Calculated properties

Q: What does hybrid DFT (HSE06) give for BeSiAsP [Cc]?
A: The calculated band gap is 1.7 eV.

Task: estimate the r²SCAN+rVV10 result for Zn3LaAs3 [Pnma].
Answer: calculated band gap 0.3 eV

Q: What does G0W0 with spin-orbit coupling give for RuAsSe [P21/c]?
A: The calculated band gap is 1.0 eV.

Q: What does hybrid DFT (HSE06) give for GaBiO4 [P2/c]?
A: The calculated band gap is 1.3 eV.

Q: What does hybrid DFT (HSE06) give for Na2MnTiS4 [P2/m]?
A: The calculated band gap is 0.0 eV.

Q: What does DD-r²SCANH with spin-orbit coupling give for CdMg2O3 [P-3m1]?
A: The calculated band gap is 5.0 eV.

Q: What does DD-RSH-CAM with spin-orbit coupling give for AlZnAsS [R3m]?
A: The calculated band gap is 2.5 eV.

Task: estimate the hybrid DFT (HSE06) result for Hf7SiO16 [P1].
Answer: calculated band gap 6.1 eV

Task: estimate the DD-r²SCANH with spin-orbit coupling result for double perovskite CdSr2TeO6.
Answer: calculated band gap 4.8 eV
In experiments on it, the band gap is 3.8 eV (powder, diffuse reflectance).

Q: What does hybrid DFT (HSE06) give for CuFeO5P [Pnma]?
A: The calculated band gap is 3.7 eV.

Task: estimate the DFT (r2SCAN) result for Ga3OsY2 [Cm].
Answer: calculated band gap 0.0 eV

Q: What does hybrid DFT (HSE06) give for ZnBa3O4 [Pnma]?
A: The calculated band gap is 4.3 eV.

Q: What does GW (G₀W₀@r²SCAN) give for InAl2N3 [Cmc21]?
A: The calculated band gap is 4.0 eV.

Task: estimate the hybrid DFT (HSE06) result for AlSbO3 [R-3].
Answer: calculated band gap 3.8 eV

Task: estimate the r²SCAN+U result for CrF4 [C2/c].
Answer: calculated band gap 1.4 eV

Q: What does r²SCAN+rVV10 give for SbS2H [Pnma]?
A: The calculated band gap is 2.0 eV.

Q: What does hybrid DFT (HSE06) give for V2Ho2O7 pyrochlore (remark: 4f levels left out)?
A: The calculated band gap is 2.0 eV.

Task: estimate the hybrid DFT (HSE06) result for beta-AlK3F6.
Answer: calculated band gap 8.9 eV

Task: estimate the hybrid DFT (HSE06) result for AlYCO [P63mc].
Answer: calculated band gap 2.2 eV

Task: estimate the hybrid DFT (HSE06) result for Y3IrO6 [R-3].
Answer: calculated band gap 3.9 eV

Q: What does DFT (r2SCAN) give for Y2Co5B4 [Fmmm]?
A: The calculated band gap is 0.0 eV.

Task: estimate the DFT (r2SCAN) result for TiSc3N4 [Pm-3m].
Answer: calculated band gap 0.0 eV

Task: estimate the hybrid DFT (HSE06) result for GaLaSe2 [R-3m].
Answer: calculated band gap 1.4 eV

Q: What does hybrid DFT (HSE06) give for CaBaGe [Pnma]?
A: The calculated band gap is 0.7 eV.

Task: estimate the DFT (r2SCAN) result for MgSrF4 [Cmc21].
Answer: calculated band gap 7.8 eV

Task: estimate the DFT (r2SCAN) result for Co2Sn3S3 [R-3].
Answer: calculated band gap 0.7 eV

Q: What does r²SCAN+U give for MnZnS2 [P3m1]?
A: The calculated band gap is 2.6 eV.

Q: What does G0W0 with spin-orbit coupling give for ordered Hg0.5Cd0.5Se0.5S0.5 [R3m]?
A: The calculated band gap is 0.5 eV.

Task: estimate the hybrid DFT (HSE06) result for Tl4SiS4 [Cc].
Answer: calculated band gap 2.5 eV
Experiment gives Tl4SiS4 (phase not stated) a band gap of 2.2 eV.

Task: estimate the r²SCAN+rVV10 result for ordered Mg0.5Hg0.5F2 [C2/c].
Answer: calculated band gap 2.9 eV

Task: estimate the hybrid DFT (HSE06) result for Cs2TeO4 [Pnma].
Answer: calculated band gap 4.9 eV

Task: estimate the hybrid DFT (HSE06) result for MgGa2HfN4 [I-42m].
Answer: calculated band gap 3.5 eV